When Sc4InC2Pb (P-6m2) is calculated with r²SCAN-L, the energy of formation is -0.70 eV per atom.
When In4N2AsSb (P-4m2) is calculated with DFT (r2SCAN), the energy of formation is 0.06 eV per atom.
When zirconium telluride (ZrTe2) (P63/mmc) is calculated with DFT (r2SCAN) (remark: doubtful: it includes the strain energy of another functional's geometry), the energy of formation is -0.95 eV per atom. Experiment gives ZrTe2 (P-3m1) a formation enthalpy of -294.1 kJ/mol (powder, 298.15 K, fluorine combustion calorimetry).
We ran vdW-DF on TiNiAl4 (F222) (remark: doubtful: it includes the strain energy of another functional's geometry) and found that its energy of formation is -0.24 eV per atom.
We ran DFT (r2SCAN) on Mg2ZnS2Se (Cmc21) and found that its energy of formation is -1.37 eV per atom.
We ran DFT (r2SCAN) on potassium aluminum hafnium oxide (KAlHf2O6) (Amm2) and found that its energy of formation is -3.14 eV per atom.
When rubidium magnesium chromium chloride (RbMgCrCl6) (P312) is calculated with DFT (PBEsol), the energy of formation is -1.62 eV per atom.
We ran r²SCAN+D3(BJ) on C15H10O2 (P-1) and found that its energy of formation is -0.19 eV per atom.
When FeBaSbO6 (P312) is calculated with AM05 (remark: doubtful: it includes the strain energy of another functional's geometry), the energy of formation is -1.68 eV per atom.
We ran DFT (PBEsol) on Ga2GeSe5 (Cmcm) and found that its energy of formation is -0.27 eV per atom.
When cobalt silicide (CoSi2) (C2/m) is calculated with OFR2, the energy of formation is -0.33 eV per atom. When CoSi2 (Fm-3m) is measured, the formation enthalpy is -24.6 kcal/mol (298 K).
We ran MACE-MPA-0 (machine-learned potential) on SrH4O2Br2 (C2/m) (remark: doubtful: it relaxed to a cell whose proportions differ from the given one's by over 8%) and found that its energy of formation is -1.58 eV per atom. In the lab, SrH4O2Br2 (phase not stated) shows a formation enthalpy of -1330 kJ/mol (single crystal).
When bismuth oxide (Bi3O) (P63/mcm) is calculated with hybrid DFT (HSE06), the energy of formation is -0.05 eV per atom.
When zirconium lead cadmium carbide (Zr4PbCdC2) (P-6m2) is calculated with MS-B86bl, the energy of formation is -0.70 eV per atom.
We ran MACE-MPA-0 (machine-learned potential) on TiVMo2N2 (Amm2) and found that its energy of formation is -0.76 eV per atom.
When intermetallic Nb6AlPb (Pm-3) is calculated with hybrid DFT (HSE06) (remark: doubtful: it includes the strain energy of another functional's geometry), the energy of formation is -0.11 eV per atom.